{"formula": "Ba2FeNbO6", "sg": "No. 123", "xc": "r²SCAN, averaged at 300 K", "average hole effective mass [m_e]": 0.70}
{"formula": "Ba3Ga2N4", "sg": "Pnna", "xc": "DFT-r2SCAN", "static ε_r": 28}
{"formula": "CuAlBr2Cl2", "sg": "No. 5", "experiment": "CuAlBr2Cl2 (alloy, P-42c): optical gap 4.39 eV (diffuse reflectance onset)", "xc": "DFT-HSE06", "calculated smallest valence-to-conduction band separation at the same k-point [eV]": 4.41}
{"formula": "Th3Sb2Te", "sg": "No. 123", "xc": "DFT-r2SCAN", "magnetization M [μB per atom]": 0.1}